| Formula | Symmetry | Case | Functional | Remark | Result | lab value |
|---|---|---|---|---|---|---|
| gallium(II) sulfide | - | isolated sheet, uniaxial strain εyy = +1.5%, y in-plane and ⊥ shortest lattice vector | DFT-PBEsol | - | EA 3.83 eV | - |
| zinc-blende gallium(III) arsenide | - | -0.8% axial strain in the [110] direction | DFT-PBE | without LO-TO splitting | highest optical phonon frequency at Γ 253 cm^-1 | unstrained GaAs (F-43m): highest zone-centre phonon 269 cm⁻¹ (far-infrared ellipsometry) |
| Pd2In2Bi | P3m1 | - | LDA (VWN) | - | density of states N(E) averaged over approximately EF ± 0.2 eV 0.458 states/eV per atom | - |
| Na2BiSbO6 | R3 | +1% biaxial strain in the (0001) plane | MACE-MPA-0 (machine-learned potential) | - | E(ε) − E(0) 2.029 meV per atom; mean in-plane stress σ∥ (positive = tensile) 2.250 GPa | - |